First-principles data

Task: estimate the GGA-PBE result for MgCu2TiO4 (C2/m) (+1% biaxial strain in the (100) plane).
Answer: average volume per atom 11.9 Å^3/atom

Q: What does GGA-PBE give for a free-standing 2D crystal of ScGe2SbS5 (+0.5% biaxial strain in its plane) (remark: doubtful)?
A: The valence band maximum below the vacuum level is 6.46 eV.

Q: What does GGA-PBEsol give for CaMgAsI (Pmm2)?
A: The softest optical mode frequency at q = 0 (negative if unstable) is 32.54 cm-1, the mean high-frequency relative permittivity is 5.504 and the static refractive index n(0) averaged over directions is 2.346.

Task: estimate the GGA-PBEsol result for L21 TiFe2Sn (-0.8% biaxial strain in the (001) plane) (remark: without LO-TO splitting).
Answer: highest-frequency Γ mode without LO–TO splitting 280 cm-1

Q: What does GGA-PBEsol give for Li6S2HCl (C2) (remark: doubtful)?
A: The average nearest-neighbor distance is 2.127 angstrom.

Q: What does revPBE give for Na6SbBi (P-6m2) (+2% uniaxial strain along [0001])?
A: The total energy per atom referenced to zero strain is 1.330 meV atom⁻¹ and the σ_uniaxial (tensile > 0) is 0.692 GPa.

Q: What does GGA-PBE give for MgO (+0.8% biaxial strain in the (111) plane)?
A: The average volume per atom is 9.7 Å^3/atom.
When unstrained MgO (Fm-3m) is measured, the volume is 9.34 Å³/atom (diffraction).

Task: estimate the WC result for LiMg2Zn (Fm-3m).
Answer: density of states within about 0.2 eV of the Fermi energy 0.256 states/eV per atom and Fermi velocity averaged over the Fermi surface 10.88 10⁵ m/s

Task: estimate the r²SCAN result for NiAg2In (P3m1) (at 8 GPa).
Answer: density of states within about 0.2 eV of the Fermi energy 0.488 states/eV per atom and Fermi velocity averaged over the Fermi surface 5.891 10⁵ m/s

Task: estimate the WC result for hexagonal La2O3 (P-3m1) (-3% biaxial strain in the (0001) plane).
Answer: calculated band gap 3.63 eV
Experimentally, unstrained La2O3 (P-3m1) has a band gap of 5.4 eV.

Q: What does HSEsol give for ZnCdSeTe (Pmm2) (-2% uniaxial strain along [010])?
A: The calculated direct band gap is 1.427 eV.

Task: estimate the GGA-PBEsol result for MnTe (Cmcm) (-1.2% uniaxial strain along [010]).
Answer: longest Te–X distance (X = first-shell neighbor) 2.809 angstrom and mean transverse strain ε_trans 0.560 %

Q: What does HSE give for α-cristobalite SiO2 (P43212) (+6.75% shear strain between [001] and [100])?
A: The calculated band gap is 7.46 eV.
As measured, unstrained SiO2 (quartz, P3121) has a band gap of 9.0 eV (approximate).

Q: What does GGA-PBE give for Hf2Zr2NbN5 (I4/mmm) (+1% biaxial strain in the (110) plane)?
A: The average volume per atom is 11.9 Å^3/atom.

Task: estimate the PBE+U result for Li5Sn2Ni5O12 (C2).
Answer: average volume per atom 9.6 Å^3/atom

Q: What does PET-OMat-S (machine-learned potential) give for Mg3NCl3 (Pm-3m)?
A: The average volume per atom is 17.1 Å^3/atom.

Q: What does LAK give for ZrTiN2 (P4/mmm) (-0.8% biaxial strain in the (001) plane)?
A: The average volume per atom is 11.1 Å^3/atom.

Q: What does PET-OMat-S (machine-learned potential) give for CoNiSn2 (P4/mmm)?
A: The bulk modulus B0 is 105 GPa.

Q: What does GGA-PBEsol give for ScGaIn2O6 (R3) (+5.4% shear strain between [11-20] and [0001]) (remark: doubtful)?
A: The directionally averaged hole effective mass (harmonic mean) is 2.034 m_e.

Q: What does GGA-PBEsol give for LaFeNi4 (P-6m2) (+2.4% biaxial strain in the (11-20) plane)?
A: The lattice parameter a is 5.019 angstrom, the unit cell dimension c is 4.009 angstrom, the crystallographic density Dx is 8.354 g/cm³, the average nearest-neighbor distance is 2.512 angstrom, the shortest Fe–X distance (X in the first shell) is 2.447 angstrom and the longest Fe–X distance (X = first-shell neighbor) is 2.499 angstrom.

Q: What does GGA-PBEsol give for AlB7N8 (Imm2) (remark: doubtful: it includes the strain energy of another functional's geometry)?
A: The enthalpy of formation is -1.06 eV atom⁻¹.

Q: What does r²SCAN give for Au2ZnSnSe4 (Aem2) (remark: doubtful: it includes the strain energy of another functional's geometry)?
A: The energy per atom referenced to the I-4 atomic arrangement is 50.88 meV atom⁻¹.

Q: What does GGA-PBEsol give for Pb4Zn2Se4TeS (Amm2)?
A: The average volume per atom is 26.2 Å^3/atom.

Q: What does GGA-PBE give for a sheet of PtZrTiS6 (+1.5% biaxial strain in its plane)?
A: The EA is 5.28 eV.

Q: What does GGA-PBEsol give for CdZn9 (Amm2) (at 2.5 GPa)?
A: The density of states within about 0.2 eV of the Fermi energy is 0.235 states/eV per atom.

Q: What does LDA give for CuC2N2S2 (P-1)?
A: The density of states within about 0.2 eV of the Fermi energy is 0.253 states/eV per atom.

Task: estimate the WC result for cubic ZrO2.
Answer: ΔE (vs. P21/c phase) 36.03 meV atom⁻¹

Q: What does LDA give for PbSi2 (P3m1)?
A: The average volume per atom is 24.6 Å^3/atom.

Task: estimate the GGA-PBEsol result for GeSiO4 (Cmmm) (+2% uniaxial strain along [100]).
Answer: longest Si–X distance (X = first-shell neighbor) 1.841 angstrom and mean transverse strain ε_trans -0.230 %

Q: What does GGA-PBE give for MgTiCl3 (Cmcm)?
A: The net magnetization is 0.59 μ_B/atom.

Q: What does r²SCAN give for ordered WSe0.5Te1.5 (P-6m2) (P3m1 order with 0% unlike pairs) (remark: doubtful: the gap is so narrow that the bands may be inverted)?
A: The electron effective mass m* is 0.47 m_e.

Task: estimate the MEAM (force field) result for Li7Mg (P-6m2) (remark: without LO-TO splitting).
Answer: highest-frequency Γ mode without LO–TO splitting 260 cm-1